Formula; Symmetry; System; Theory; Remark; Theoretical band gap E_g [eV]; observed
Sn2Ta2O7; Fd-3m; -; RPBE; -; 1.57; -
α-tin monoselenide; Pnma, orthorhombic; lattice parameters and atomic positions from r2SCAN+rVV10; PBEsol-1/2; -; 1.54; band gap = 0.9 eV (orthorhombic)
rhodochrosite (manganese carbonate); -; -; r²SCANh; -; 4.86; -
Cu3LiS4Ti; P-43m, cubic; -; PBE0; -; 3.33; band gap = 2.23 eV (powder, diffuse reflectance)
Nd3Te4; I-43d, cubic; -; HSE06, corrected for spin-orbit coupling; 4f levels left out; 0.00; -
GeS3Sn; P21/c, monoclinic; lattice parameters and atomic positions from r2SCAN+rVV10; HSE06; -; 2.17; band gap = 2.23 eV
Ga2GeNa2S6; Fdd2, orthorhombic; based on the r2SCAN crystal structure; HISS; -; 4.43; band gap = 3.1 eV (orthorhombic)
CsDyTe3Zn; Cmcm, orthorhombic; lattice parameters and atomic positions from r2SCAN+rVV10; HSE06; 4f levels left out; 2.06; band gap = 2.12 eV (approximate value)
Sr2AlNbO6 (strontium aluminum niobate); Fm-3m, cubic; -; r²SCAN+D3; -; 3.51; -
D-type erbium(III) sulfide; -; based on the r2SCAN crystal structure; G0W0 from HSE06; 4f levels left out; 3.04; band gap = 2.58 eV (monoclinic, single crystal)
KB3O5; P21/c; -; revPBE; -; 5.31; -
beta-K2SO4-type barium orthosilicate; -; -; HSE06; -; 6.43; -